Calculated properties

Calculations on Sr2ScCuO6 [Fm-3m] with vdW-DF yield an average DOS within approximately ±0.2 eV of the Fermi level of 0.559 states/eV per atom. With PET-OMat-S+D3(BJ) (machine-learned potential), we obtain for CdN6 [P2_1/c] (remark: without LO-TO splitting) a highest optical phonon frequency at Γ of 2296 cm⁻¹. With r2SCAN+D3(BJ), we obtain for C8H8N2O2 [C2/c] (at 1.5 GPa) a conduction-band effective mass of 1.74 m0. With PBEsol, we obtain for K2CdSnI6 [R3] ((0001) plane strained biaxially by +2%, remaining dimensions unchanged) a theoretical band gap E_g of 1.15 eV. With r2SCAN, we obtain for Y2ZnN [Cmcm] an average DOS within approximately ±0.2 eV of the Fermi level of 0.436 states/eV per atom. Calculations on Hg2SO4 (mercurous sulphate) [P2/c] (under biaxial strain of +1.2% in the (001) plane) with rev-vdW-DF2 yield a V/N of 17.2 Å3/atom. In experiments on unstrained Hg2SO4 (P2/c), the volume is 16.61 Å³/atom (diffraction). With MACE-MPA-0 (machine-learned potential), we obtain for MgCo2AsP [I4mm] a formation energy of -0.42 eV/atom. Calculations on cubic Laves phase HfNi2 with LDA yield a V/N of 12.9 Å3/atom. In the lab, it shows a volume of 13.72 Å³/atom (diffraction). Calculations on MnAu5 [Amm2] with PBEsol yield an average DOS within approximately ±0.4 eV of the Fermi level of 0.398 states/eV per atom and a maximum atom-resolved spin moment of 4.111 μ_B. Calculations on Ge3Cl2Br4 [P-3m1] (under biaxial strain of +2.4% in the (0001) plane) with GLLB-SC yield a harmonic mean of the directional hole effective masses of 1.411 m0. Calculations on NpMn2Si2 [P4/mmm] with PBEsol+SOC yield an average DOS within approximately ±0.4 eV of the Fermi level of 1.456 states/eV per atom, a maximum atom-resolved spin moment of 2.774 μ_B and a maximum absolute site-resolved orbital moment m_orb of 3.092 μ_B. With HSE06, we obtain for Mg3La3NiPd2 [P-62m] (under biaxial strain of +1% in the (10-10) plane) a V/N of 23.8 Å3/atom.